DFT results

| Crystal | Symmetry | System | experimental value | Functional | Remark | Calculated band gap [eV] |
|---|---|---|---|---|---|---|
| WZ InP | - | +1.6% uniaxial strain along [1-100] | InP (P63mc): band gap = 1.42 eV (nanostructure, 300 K, photoluminescence) | HSE06@PBE | - | 1.34 |
| IrCoSi | Pm | - | - | GGA-PBEsol | - | 0.00 |
| CoPtSSe | P6̄m2, #187 | - | - | GGA-PBE | not the ground state | 0.00 |
| HfSnO4 | Cmmm | -0.5% uniaxial strain along [010] | - | GGA-PBE | - | 2.17 |
| cubic CsPbBr3 | Pm-3m | -2% biaxial strain in the (111) plane | - | GW (G0W0@PBE) | - | 2.72 |
| ordered Ga₀.₅Al₀.₅As | P3m1, #156 | -0.75% biaxial strain in the (0001) plane | - | HSE06@PBE | - | 1.63 |
| fluorite MgF2 | Fm-3m | - | MgF2 (P42/mnm): optical gap = 11.8 eV (single crystal, approximate one-photon absorption edge) | GW (G0W0@PBE) | - | 9.89 |
| ordered Mg₀.₄Zn₀.₆O | Imm2, #44 | +3% biaxial strain in the (010) plane, other dimensions held | Mg0.4Zn0.6O (alloy, wurtzite, P63mc): optical gap = 4.35 eV (film, 298 K, direct-gap plot, excitonic edge, barrier layer, optical transmittance) | HSE06@PBE | - | 3.05 |
| PbSi₃C₄ | P3m1, #156 | - | - | GW (G0W0@PBE) | - | 1.31 |
| cubic perovskite SrTiO₃ | - | +1% biaxial strain in the (110) plane | SrTiO3 (Pm-3m): band gap = 3.26 eV (an indirect gap, at a low temperature, by optical absorption, on a single crystal) | GW (G0W0@PBE) | - | 3.10 |
| InAl₂P₃ | P3m1, #156 | - | - | PBE0@PBE | - | 2.57 |
| MgCd₂ZnO₄ | Pm, #6 | +2% uniaxial strain along [001] | - | HSE06@PBE | - | 2.00 |
| Cd₂ZnTe₃ | Cm, #8 | Imm2 order | - | HSEsol | - | 1.67 |
| SrCaSn₂O₆ | Fm3̄m, #225 | at 7.5 GPa | - | GGA-PBEsol | - | 2.17 |
| Zr3Si3N8 | P-6 | - | - | r²SCAN | - | 2.52 |
| rock-salt BaTe | Fm3̄m, #225 | - | - | GGA-PBE | - | 1.60 |